| Formula | Symmetry | Case | Method | Remark | Calculated bandgap [eV] | lab value |
|---|---|---|---|---|---|---|
| ZnGaAlSe$_3$Te | #1 | - | DD-r2SCANH | - | 2.7 | - |
| Ru$_4$Ag$_2$CuNi$_5$ | #8 | Cm-ordered, unlike-pair fraction 33% | HSE | - | 0.0 | - |
| Mg$_2$CdBr$_6$ | #12 | - | HSE06+D3 | - | 4.6 | - |
| Mg4ZnTe5 | R-3m | - | r²SCAN | - | 0.2 | - |
| C$_3$H$_6$N$_8$ | #2 | - | r2SCAN+D3(BJ) | - | 4.3 | - |
| InGa7Te3Se5 | P3m1 | +3% biaxial strain in the (0001) plane | evGW0@r2SCAN | - | 0.8 | - |
| CaSnO3 | R-3 | +0.75% shear strain between [1-100] and [11-20] | HSE | - | 4.7 | unstrained CaSnO3 (R-3): band gap 4.4 eV (powder, optical absorption) |
| Ga2AlPAs2 | P3m1 | at 3 GPa | revPBE0 | - | 2.6 | - |
| Sn$_2$Pb$_2$GeSTe$_4$ | #44 | (001) in-plane biaxial strain of +0.5% | HSE06@PBE | - | 0.9 | - |
| FePt$_4$Zn | #123 | under biaxial strain of -4.5% in the (001) plane, other dimensions fixed | HSE | - | 0.0 | - |
| TiFe2In | P4/mmm | - | r²SCAN | doubtful: it relaxed to a cell whose proportions differ from the given one's by over 8% | 0.0 | - |
| CsCl-type MnPd | - | - | HSE | not the ground state | 0.0 | MnPd (P4/mmm): band gap 0 eV (metallic, no gap) |
| BaCu$_3$Si | #129 | - | GGA-PBEsol | - | 0.0 | - |
| AuZn5 | Cmmm | - | OFR2 | - | 0.0 | - |
| Cs$_2$CaMn$_2$Te$_4$ | #12 | in the unit cell of Cs$_2$CaCd$_2$Te$_4$ | HSE | - | 2.4 | - |
| Mn4HgO5 | I4/m | no spin | HSE | - | 0.0 | - |
| Ba$_2$Au$_4$InSi$_3$ | #115 | - | AM05 | - | 0.0 | - |
| OsReO$_6$ | - | two-dimensional crystal, +1.6% in-plane biaxial strain | r2SCAN+rVV10 | - | 0.0 | - |
| C$_{34}$H$_{16}$ | #14 | (001) in-plane biaxial strain of -2.25% | RS-DDH | doubtful: the step to a band edge, which was taken from another method's bands, may not hold here | 2.7 | - |
| Ba$_2$Pt$_3$AuSn$_4$ | #115 | - | HSE | - | 0.0 | - |
| tin monocarbide | #160 | - | MGGAC | - | 1.4 | - |
| potassium tetratitanate | #12 | P = 4 GPa | GGA-PBEsol | - | 3.2 | K2Ti4O9 (C2/m) at ambient pressure: band gap 3.54 eV (optical absorption edge) |
| Zr$_4$InBi | #65 | under biaxial strain of +3% in the (100) plane, other dimensions fixed | MVS | - | 0.0 | - |
| TiGeO4 | I-4 | - | DD-RSH-CAM | - | 9.4 | - |